With PET-OMat-S (machine-learned potential), we obtain for AuFeTe2 in P-3m1 an arithmetic mean of the Voigt and Reuss shear moduli of 15.04 GPa, a Hill-averaged Young's modulus of 41.75 GPa, a C11 of 96.55 GPa, a C12 of 45.96 GPa, a C13 of 40.77 GPa and a C33 of 110.8 GPa.
Calculations on Bi2SnMg in R3m with PET-OMat-S (machine-learned potential) yield an arithmetic mean of the Voigt and Reuss shear moduli of 9.69 GPa, a Hill-averaged Young's modulus of 26.22 GPa, a C11 of 47.72 GPa, a C12 of 24.70 GPa, a C13 of 18.49 GPa and a C33 of 48.05 GPa.
Calculations on AlRuTaTi in Pmmm with PET-OMat-S (machine-learned potential) yield an arithmetic mean of the Voigt and Reuss shear moduli of 62.16 GPa, a Hill-averaged Young's modulus of 166.1 GPa, an isotropic Poisson ratio (VRH) of 0.336, a polycrystalline longitudinal sound velocity of 5.152 km s⁻¹, a transverse sound velocity v_t of the polycrystalline aggregate of 2.558 km s⁻¹ and an elastic Debye temperature θ_D of 342.1 K.
Calculations on SnP in P-3m1 with PET-MAD-S 1.6 (machine-learned potential) yield an arithmetic mean of the Voigt and Reuss shear moduli of 17.37 GPa, a Hill-averaged Young's modulus of 45.56 GPa, a C11 of 65.00 GPa, a C12 of 36.66 GPa, a C13 of 28.63 GPa and a C33 of 50.58 GPa.
With LDA, we obtain for Hg3CdTe4 in P-43m an arithmetic mean of the Voigt and Reuss shear moduli of 13.88 GPa, a Hill-averaged Young's modulus of 38.17 GPa, a C11 of 61.25 GPa, a C12 of 45.51 GPa, a C44 of 20.30 GPa and an isotropic Poisson ratio (VRH) of 0.375.
Calculations on Ca2GaGe in Amm2 with PET-OMAD-S (machine-learned potential) yield an arithmetic mean of the Voigt and Reuss shear moduli of 31.55 GPa, a Hill-averaged Young's modulus of 76.33 GPa, an isotropic Poisson ratio (VRH) of 0.210, a polycrystalline longitudinal sound velocity of 4.789 km s⁻¹, a transverse sound velocity v_t of the polycrystalline aggregate of 2.903 km s⁻¹ and an elastic Debye temperature θ_D of 328.1 K.
With PET-OMat-S (machine-learned potential), we obtain for Al4RhCo in R-3m an arithmetic mean of the Voigt and Reuss shear moduli of 33.91 GPa, a Hill-averaged Young's modulus of 92.79 GPa, a C11 of 164.0 GPa, a C12 of 90.95 GPa, a C13 of 95.30 GPa and a C33 of 164.8 GPa.
Calculations on AlB5P6 in Cm with PET-OMAD-S (machine-learned potential) yield an arithmetic mean of the Voigt and Reuss shear moduli of 102.9 GPa and a Hill-averaged Young's modulus of 248.6 GPa.
With PET-OMat-S (machine-learned potential), we obtain for HfCu3 in P63/mmc an arithmetic mean of the Voigt and Reuss shear moduli of 26.65 GPa, a Hill-averaged Young's modulus of 74.81 GPa, a C11 of 157.1 GPa, a C12 of 122.8 GPa, a C13 of 101.9 GPa and a C33 of 198.0 GPa.
With GFN1-xTB (tight binding), we obtain for MoTiS4 in P-6m2 (remark: doubtful: it relaxed to a cell whose proportions differ from the given one's by over 8%) an arithmetic mean of the Voigt and Reuss shear moduli of 18.68 GPa, a Hill-averaged Young's modulus of 50.26 GPa, a C11 of 139.0 GPa, a C12 of 49.67 GPa and a C13 of 15.08 GPa.
With SevenNet-0 (machine-learned potential), we obtain for GaVLi2O4 in P2/m an arithmetic mean of the Voigt and Reuss shear moduli of 42.73 GPa and a Hill-averaged Young's modulus of 113.0 GPa.
Calculations on GaCa3 in Fm-3m with SevenNet-l3i5 (machine-learned potential) yield an arithmetic mean of the Voigt and Reuss shear moduli of 3.35 GPa, a Hill-averaged Young's modulus of 9.64 GPa, a C11 of 27.11 GPa, a C12 of 25.07 GPa, a C44 of 7.00 GPa and an isotropic Poisson ratio (VRH) of 0.438.
Calculations on wurtzite MgTe with MS2 yield an arithmetic mean of the Voigt and Reuss shear moduli of 13.26 GPa, a Hill-averaged Young's modulus of 35.65 GPa, a C11 of 57.01 GPa, a C12 of 31.11 GPa and a C13 of 25.80 GPa.
With PET-OMat-S (machine-learned potential), we obtain for HgMgAg2As2S6 in P1 an arithmetic mean of the Voigt and Reuss shear moduli of 13.97 GPa, a Hill-averaged Young's modulus of 35.82 GPa, an isotropic Poisson ratio (VRH) of 0.282, a polycrystalline longitudinal sound velocity of 3.134 km s⁻¹, a transverse sound velocity v_t of the polycrystalline aggregate of 1.728 km s⁻¹ and an elastic Debye temperature θ_D of 201.2 K.
With MACE-MPA-0 (machine-learned potential), we obtain for Zn5CdMg2O8 in Cm an arithmetic mean of the Voigt and Reuss shear moduli of 34.79 GPa, a Hill-averaged Young's modulus of 94.87 GPa, an isotropic Poisson ratio (VRH) of 0.364, a polycrystalline longitudinal sound velocity of 5.712 km s⁻¹, a transverse sound velocity v_t of the polycrystalline aggregate of 2.644 km s⁻¹ and an elastic Debye temperature θ_D of 378.6 K.
With CHGNet 0.3.0 (machine-learned potential), we obtain for Ga4As3N in P-43m an arithmetic mean of the Voigt and Reuss shear moduli of 10.15 GPa, a Hill-averaged Young's modulus of 28.14 GPa, a C11 of 49.40 GPa, a C12 of 37.49 GPa, a C44 of 14.50 GPa and an isotropic Poisson ratio (VRH) of 0.387.
Calculations on SnFe2SrO6 in P4/mmm with MACE-MPA-0 (machine-learned potential) yield an arithmetic mean of the Voigt and Reuss shear moduli of 67.46 GPa, a Hill-averaged Young's modulus of 178.0 GPa, a C11 of 230.4 GPa, a C12 of 137.9 GPa, a C13 of 123.0 GPa and a C33 of 245.0 GPa.
Experiment gives C (Fd-3m) a shear modulus of 535 GPa (diamond, isotropic average), a Young's modulus of 1180 GPa (diamond), a C11 of 1076 GPa (diamond, 300 K), a C12 of 125.2 GPa (diamond) and a C44 of 578 GPa (single crystal, 300 K). With LDA, we obtain for cubic diamond (C) an arithmetic mean of the Voigt and Reuss shear moduli of 539.4 GPa, a Hill-averaged Young's modulus of 1167 GPa, a C11 of 1098 GPa, a C12 of 149.7 GPa and a C44 of 588.0 GPa.
Calculations on AlB2-type BaGa2 in P6/mmm with PET-OMat-S (machine-learned potential) yield an arithmetic mean of the Voigt and Reuss shear moduli of 20.54 GPa, a Hill-averaged Young's modulus of 50.94 GPa, an isotropic Poisson ratio (VRH) of 0.240, a polycrystalline longitudinal sound velocity of 3.397 km s⁻¹, a transverse sound velocity v_t of the polycrystalline aggregate of 1.988 km s⁻¹ and an elastic Debye temperature θ_D of 212.5 K.
With PET-OMat-S (machine-learned potential), we obtain for MgFeF4 in Cmmm an arithmetic mean of the Voigt and Reuss shear moduli of 38.26 GPa and a Hill-averaged Young's modulus of 100.9 GPa.
In experiments on Fe4N (Pm-3m), the Young's modulus is 159 GPa (powder, nanoindentation). With PET-OMat-S (machine-learned potential), we obtain for Fe4N in Pm-3m an arithmetic mean of the Voigt and Reuss shear moduli of 34.09 GPa, a Hill-averaged Young's modulus of 93.77 GPa, a C11 of 196.3 GPa, a C12 of 90.22 GPa, a C44 of 25.16 GPa and an isotropic Poisson ratio (VRH) of 0.376.
Calculations on Ca2SbVO6 in P21/c with CHGNet 0.3.0 (machine-learned potential) yield an arithmetic mean of the Voigt and Reuss shear moduli of 55.62 GPa, a Hill-averaged Young's modulus of 146.1 GPa, an isotropic Poisson ratio (VRH) of 0.313, a polycrystalline longitudinal sound velocity of 6.569 km s⁻¹, a transverse sound velocity v_t of the polycrystalline aggregate of 3.424 km s⁻¹ and an elastic Debye temperature θ_D of 495.4 K.
With vdW-DF-C09, we obtain for CdSiMoO6 in P312 an arithmetic mean of the Voigt and Reuss shear moduli of 56.43 GPa, a Hill-averaged Young's modulus of 150.3 GPa, a C11 of 303.9 GPa, a C12 of 167.2 GPa and a C13 of 89.37 GPa.
With SevenNet-l3i5 (machine-learned potential), we obtain for AlGa2LuO6 in Cm an arithmetic mean of the Voigt and Reuss shear moduli of 63.76 GPa, a Hill-averaged Young's modulus of 166.2 GPa, an isotropic Poisson ratio (VRH) of 0.303, a polycrystalline longitudinal sound velocity of 6.053 km s⁻¹, a transverse sound velocity v_t of the polycrystalline aggregate of 3.216 km s⁻¹ and an elastic Debye temperature θ_D of 470.2 K.